Computed values

| formula | space group | case | expt. | functional | remark | result |
|---|---|---|---|---|---|---|
| As2Cd | I4_122 | biaxial ε∥ = -1.5%, (110) plane | unstrained As2Cd (I4122): a = 7.954, c = 4.678 Å; unstrained As2Cd (tetragonal, I4122): density 5.64 g/cm³ | HSE06 | - | lattice parameter a 8.038 Å; unit-cell edge length c 4.636 Å; crystal density 5.818 g/cm³; mean NN distance 2.519 Å; shortest bond length from As to its first coordination sphere 2.426 Å; longest As bond length in the first coordination shell 2.713 Å |
| As2Bi2Pd4Zr3 | I-42m | - | - | HISS | - | hole effective mass mh* harmonically averaged over directions 0.331 m₀; formation energy referenced to the I-42m phases of Zr3Pd4As4 and Zr3Pd4Bi4 42.87 meV per atom |
| Ge6SSeTe4 | P3m1 | -1% biaxial strain in the (0001) plane | - | rVV10 | without LO-TO splitting | maximum zone-center phonon frequency (no LO-TO splitting) 221 cm-1 |
| Al2InN3 | P3m1 | (10-10)-plane biaxial strain: +2.25%, cell clamped out of plane | - | AM05 | - | calculated bandgap energy 0.85 eV |